First-principles data

With r2SCAN meta-GGA, we obtain for monoclinic K3TaNb2B6O18 in Pc a cell volume per atom of 13 Å³ per atom.

When GeO2 (P42/mnm) is measured, the volume is 9.20 Å³/atom (diffraction). Calculations on tetragonal germanium dioxide (GeO2) in I4/m with B3LYP yield a cell volume per atom of 12 Å³ per atom.

Calculations on cubic V6NiZn in Pm-3 with r2SCAN meta-GGA yield a cell volume per atom of 13 Å³ per atom.

With r2SCAN+rVV10, we obtain for CaSn4Te5 in P4/nmm a cell volume per atom of 32 Å³ per atom.

Calculations on ZnBeTe2 in P-4m2 with HSE06 hybrid DFT yield a cell volume per atom of 26 Å³ per atom.

With r2SCAN+rVV10, we obtain for trigonal CdSn4Te5 in P3m1 a cell volume per atom of 33 Å³ per atom.

With r2SCAN meta-GGA, we obtain for rhombohedral Ba5In2Se6 in R-3m a cell volume per atom of 35 Å³ per atom.

Calculations on trigonal FeCrF6 in P312 with r2SCAN+U yield a cell volume per atom of 11 Å³ per atom.

Calculations on tetragonal La2PbN in P4/nmm with DFT-LDA yield a cell volume per atom of 26 Å³ per atom.

Calculations on hexagonal CsBa5Ta4Nb2O18 in P-6m2 with r2SCAN meta-GGA yield a cell volume per atom of 14 Å³ per atom.

Calculations on HgHfF6 in R-3 with r2SCAN meta-GGA yield a cell volume per atom of 16 Å³ per atom.

In experiments on WSe2 (P63/mmc), the volume is 20.15 Å³/atom (diffraction). With r2SCAN+rVV10, we obtain for hexagonal tungsten diselenide (WSe2) in P-6m2 a cell volume per atom of 21 Å³ per atom.

Experiment gives B3N3H6 (P43212) a volume of 10.14 Å³/atom (diffraction). Calculations on crystalline borazine (B3N3H6) with r2SCAN+rVV10 yield a cell volume per atom of 9 Å³ per atom.

With HSE06 hybrid DFT, we obtain for rhombohedral MnPt3O8 in R-3m a cell volume per atom of 13 Å³ per atom.

Calculations on orthorhombic KBaTiNbO6 in Pmn21 with r2SCAN meta-GGA yield a cell volume per atom of 13 Å³ per atom.

Calculations on TiWSi4 in P6422 with r2SCAN meta-GGA yield a cell volume per atom of 14 Å³ per atom.